GGA-PBEsol gives In2SnC (P6_3/mmc) an average DOS within approximately ±0.2 eV of the Fermi level of 0.258 states/eV per atom.

GGA-PBEsol gives Cs4CdZnSn2 (C2/m) a lowest zone-center optical phonon frequency (negative if imaginary) of 30.00 cm⁻¹.

HSE06 predicts that Nb2VMo (P4/mmm) has a C44 of -27.93 GPa.

GGA-PBEsol gives Hf2ZrMoO8 (P-42m) a volume per atom of 10.6 A^3/atom.

MGGAC gives Mg4SnSe5 (R-3m) a computed E_g^dir of 2.364 eV.

HSE06 gives La4Pd3Rh (P-1) (ordered P1 structure with 50% unlike-atom pairs) a computed electronic band gap of 0.00 eV.

HSE06+D3 predicts that Bi4S2TeSeCl4 (Cm) has a computed E_g^dir of 1.942 eV.

MACE-MPA-0 (machine-learned potential) gives MnFe3Si4 (R3) (+1.6% (0001) biaxial strain) a total energy per atom referenced to zero strain of 6.121 meV/atom and a mean in-plane stress σ_∥ (positive = tensile) of 5.388 GPa.

GGA-PBEsol predicts that SrMnPb (P4/nmm) (in the unit cell of SrMnGe) has a magnetic moment per atom of 0.86 μB per atom.

r²SCAN gives ordered NbSe0.5S0.5 (Cm) (+1% (001) biaxial strain) a lattice parameter a of 6.793 Å, a lattice constant b of 6.875 Å, a c lattice constant of 12.12 Å, a crystallographic density D_x of 7.255 g/cm^3, an avg. NN distance r_NN of 2.554 Å and a minimum first-shell distance around Se of 2.568 Å.

r²SCAN+D3(BJ) gives MoReS4 (P2_1/m) a volume per atom of 18.2 A^3/atom.

GGA-PBEsol gives MnPtPdSn (F-43m) (at 4 GPa) a magnetic moment per atom of 1.01 μB per atom.

HSE06+BSE predicts that CaBF5 (Pmn2_1) has a binding energy of the lowest zero-momentum exciton of 2.398 eV, a lowest bright exciton energy of 7.859 eV, a strong optical absorption onset E_onset at 10 μm⁻¹ of 7.698 eV, a reflectance at 589 nm of 4.221 %, a refractive index at 589 nm of 1.517 and a refractive index at 193 nm of 1.701.

r²SCAN predicts that TiTaRe3 (Fmm2) (-2.4% (001) biaxial strain) has a maximum first-shell Ta–neighbour separation r_max of 2.760 Å and an ε_⊥ (normal to the (001) plane) of 2.178 %.

GGA-PBEsol predicts that caesium hexafluoroaluminate (I4/mmm) has a median of the optical transition energies of 13.26 eV.

SCAN predicts that Hf4Nb4Mo (I4/mmm) has an average DOS within approximately ±0.2 eV of the Fermi level of 1.414 states/eV per atom.

LDA predicts that lanthanum scandium oxide (P3m1) has a CBM effective mass of 1.01 m0.

RPA@r²SCAN predicts that InB3N4 (Amm2) has a formation enthalpy of -0.36 eV atom⁻¹.

HISS predicts that MoCrSb4 (Cm) (-1.2% biaxial strain in the (001) plane) has an average DOS within approximately ±0.4 eV of the Fermi level of 0.270 states/eV per atom and a largest on-site spin moment of 3.635 μ_B.

LDA gives KFeAlH6 (P312) (in the unit cell of KOsAlH6) a CBM effective mass of 1.41 m0.

LDA gives NbNi7 (P-6m2) an average DOS within approximately ±0.2 eV of the Fermi level of 1.292 states/eV per atom.

BEEF-vdW gives NpRh2Ge2 (I4/mmm) (+4.5% uniaxial strain along [001]) (remark: doubtful: the cells may be in different spin or electronic states, so their differences needn't come from the stated change) a magnetic moment per atom of 0.91 μB per atom.

HSE06 gives spinel nickel orthogermanate (P = 7.5 GPa) a largest on-site spin moment of 1.703 μ_B and a median of the optical transition energies of 11.73 eV. In experiments on Ni2GeO4 (cubic, Fd-3m) at ambient pressure, the ordered moment is 2.2 μB (for Ni, 4.2 K).

TASK predicts that Fe2In3 (P-3m1) has an average DOS within approximately ±0.2 eV of the Fermi level of 0.287 states/eV per atom, a spin polarization near the Fermi level of -33.50 % and a largest on-site spin moment of 2.732 μ_B.

PET-OMat-S (machine-learned potential) gives Ni2PdSn2 (P3m1) a bulk modulus K of 128 GPa.

M05-2X gives GaBN2 (P-4m2) a computed electronic band gap of 7.37 eV.

PET-OMat-S (machine-learned potential) gives beta-Mn2V2O7 (C2/m) (-0.8% biaxial strain in the (001) plane) a volume per atom of 13.2 A^3/atom. Experimentally, unstrained Mn2V2O7 (C2/m) has a volume of 12.85 Å³/atom (diffraction).

PET-OMat-S (machine-learned potential) predicts that 2H-tantalum disulphide (P6_3/mmc) (remark: doubtful: it includes the strain energy of another functional's geometry) has an E − E(Fmm2) of -0.48 meV/atom.

r²SCAN predicts that Ba3Co2O6 (I4/mmm) has a largest on-site spin moment of 2.750 μ_B.

AM05 gives Nb2Cr3Mo4 (P-3m1) an average DOS within approximately ±0.2 eV of the Fermi level of 0.564 states/eV per atom.

HSE06 predicts that Sr2AsCl (R-3m) has a bulk modulus K of 29 GPa.

GGA-PBEsol predicts that MnRu2Al3 (P4/mmm) (on the lattice of MnFe2Al3) has an average DOS within approximately ±0.2 eV of the Fermi level of 0.679 states/eV per atom, a spin polarization near the Fermi level of -22.71 %, a largest on-site spin moment of 1.920 μ_B and an orbital contribution to the magnetic moment of the most magnetic element of 0.041 μ_B.